Calculated properties

Compound, Space group, Case, experiment, Functional, Remark, Result
cubic ordered In0.875Ga0.125P, F-43m, -, -, r2SCAN + SOC, "The undoped crystal's own electrons and holes change the coefficient by 10 μV/K or more up to 10¹⁸ per cm³ at 900 K, and the second set's often at heavier doping and lower temperature too. Those values hang on the gap, and on giving electrons and holes the same relaxation time. r2SCAN usually makes a gap too narrow. HSE06 gives these bands a gap of 1.42 eV", 600 K thermoelectric power (TEP) without doping -541 μV K⁻¹; 900 K thermoelectric power (TEP) without doping -316 μV K⁻¹
tetragonal TaO(PO4), -, -, TaO(PO4) (P21/c): volume 14.08 Å³/atom (diffraction), r2SCAN meta-GGA, -, V/N 11.9 Å³/atom
columbite-type NiV2O6, Pbcn, at 300 K, -, r2SCAN+U, -, cubic force at classical thermal amplitudes (% of harmonic) 14; Γ_4ph as a percentage of Γ_total for heat-carrying phonons 5; percentage contribution of tunneling to thermal conductivity 12
orthorhombic AgF3, Pnma, 300 K, -, r2SCAN meta-GGA, -, cubic force at classical thermal amplitudes (% of harmonic) 24; Γ_4ph as a percentage of Γ_total for heat-carrying phonons 18; percentage contribution of tunneling to thermal conductivity 11
δ-Y2S3, P21/m, holes, -, HSE06 + SOC, -, "S (600 K, doping 1e+18 cm⁻³) 579 μV K⁻¹; S (600 K, doping 1e+19 cm⁻³) 382 μV K⁻¹; S (600 K, doping 1e+20 cm⁻³) 194 μV K⁻¹; S (600 K, doping 1e+21 cm⁻³) 68 μV K⁻¹"
orthorhombic Ca7GeN6, Pbcn, -, -, r2SCAN meta-GGA, without LO-TO splitting, highest optical phonon frequency at Γ 715 cm⁻¹
monoclinic CaPdSi, P21/c, -, -, r2SCAN meta-GGA, -, largest phonon frequency in the Brillouin zone 378 cm⁻¹; ⟨ωph⟩ 185 cm⁻¹; Debye temp. (from avg. phonon frequency) 354 K; width of the widest forbidden frequency range between phonon bands 46 cm⁻¹; phonon zero-point energy EZP 34.3 meV atom⁻¹; constant-volume specific heat capacity at 298 K 0.397 J g⁻¹ K⁻¹
tetragonal Ir2NbAl, P4/mmm, -, -, PBEsol + SOC, -, critical temperature Tc (Coulomb pseudopotential μ* = 0.10) 1.5 K; critical temperature Tc (Coulomb pseudopotential μ* = 0.16) 0.36 K
monoclinic Cu2HgIn2S5, Cm, -, -, r2SCAN + SOC, "The undoped crystal's own electrons and holes change the coefficient by 10 μV/K or more up to 10¹⁹ per cm³ at 300 K, up to 10²⁰ at 600 K and up to 10²⁰ at 900 K, and the second set's often at heavier doping and lower temperature too. Those values, of which some even have their sign reversed, hang on the gap, and on giving electrons and holes the same relaxation time. r2SCAN usually makes a gap too narrow. HSE06 gives these bands a gap of 0.75 eV", undoped σ/τ along the least conducting axis at room temperature 0.58 ×10¹⁸ per Ω m s; undoped σ/τ along the least conducting axis at 600 K 1.6 ×10¹⁸ per Ω m s; undoped σ/τ along the least conducting axis at 900 K 3.0 ×10¹⁸ per Ω m s
trigonal ordered MoTe1.5Se0.5, P3m1, 300 K, -, r2SCAN+rVV10, -, frequency at 50% cumulative lattice thermal conductivity for 100 nm grains 69 cm⁻¹; frequency at 90% cumulative lattice thermal conductivity for 100 nm grains 113 cm⁻¹
otavite (CdCO3), -, -, -, r2SCAN meta-GGA, -, vibrational contribution to the free energy at 50 K 98 meV atom⁻¹; vibrational contribution to the free energy at 100 K 96 meV atom⁻¹; vibrational contribution to the free energy at 200 K 86 meV atom⁻¹; vibrational contribution to the free energy at 298 K 69 meV atom⁻¹; vibrational contribution to the free energy at 600 K -13 meV atom⁻¹; vibrational contribution to the free energy at 1000 K -172 meV atom⁻¹
monoclinic Cu2ZnSiSe3S, Cm, 600 K, -, r2SCAN meta-GGA, -, lattice thermal conductivity κL 2.4 W/m·K; isotopically pure lattice thermal conductivity 2.5 W/m·K; lattice contribution to the thermal conductivity with 100 nm grains 1.4 W/m·K; lattice thermal diffusivity 1.2 mm²/s; heat capacity at constant volume (Cv) 2.00 MJ/(m³ K); heat-capacity-weighted anharmonic linewidth (% of frequency) 6.1